{"compound": "MnNi6Al", "space_group": "P4/mmm", "method": "r²SCAN", "atomic volume [Å3/atom]": 11}
{"compound": "SrI2", "space_group": "Pnma", "method": "the RPA on formation and cohesion (on r²SCAN's orbitals)", "cohesive energy E_coh from ACFDT-RPA [eV per atom]": 3.27, "compound formation energy from RPA total energies [eV per atom]": -1.97, "observed": "SrI2 (Pbca): cohesive energy = 234.3 kcal/mol (298 K), formation enthalpy = -135.5 kcal/mol (298 K)"}
{"compound": "Sr3Al2O6", "space_group": "I4/mmm", "method": "r²SCAN", "magnetic moment [μB/atom]": 0.0}
{"compound": "Ti6BAs2", "space_group": "P-62m", "method": "r²SCAN", "modulus of rigidity [GPa]": 105, "elastic modulus (E) [GPa]": 257}
{"compound": "Ag2HgSnSe2S2", "space_group": "Pc", "method": "r²SCAN+rVV10", "atomic volume [Å3/atom]": 26}
{"compound": "KLi2Sb", "space_group": "Pmmn", "method": "r²SCAN+rVV10", "atomic volume [Å3/atom]": 27}
{"compound": "CaZnOS(11-20) surface", "space_group": "P63mc", "method": "r²SCAN", "surface energy γ [J m-2]": 0.8}
{"compound": "Zn3TeSe2", "space_group": "Cc", "method": "HSEsol", "E_f [eV per atom]": -0.8}
{"compound": "MnGa2", "space_group": "P-1", "system": "(212) surface", "method": "r²SCAN", "surface energy γ [J m-2]": 1.0}
{"compound": "Ti4Ni2As3(1 2 2) surface", "space_group": "Amm2", "system": "non-spin-polarized", "method": "r²SCAN", "surface energy γ [J m-2]": 1.7}
{"compound": "TaMoN", "space_group": "P4/nmm", "method": "the RPA on the volume (on r²SCAN's orbitals)", "RPA atomic volume [Å3/atom]": 12.26, "observed": "volume = 12.34 Å³/atom (diffraction)"}
{"compound": "SrNiSi3", "space_group": "I4mm", "method": "r²SCAN", "atomic volume [Å3/atom]": 17}
{"compound": "BaSiTeO6", "space_group": "P312", "method": "r²SCAN+rVV10", "modulus of rigidity [GPa]": 57, "elastic modulus (E) [GPa]": 149}
{"compound": "Li2MgGeTe4(1 0 1) surface", "space_group": "I-4", "method": "r²SCAN", "remark": "may be polar", "surface energy γ [J m-2]": 0.4}
{"compound": "AsS2", "space_group": "P21", "method": "r²SCAN+rVV10", "atomic volume [Å3/atom]": 23}
{"compound": "K6MnS4", "space_group": "P63mc", "method": "HSE", "calculated smallest direct gap [eV]": 2.72}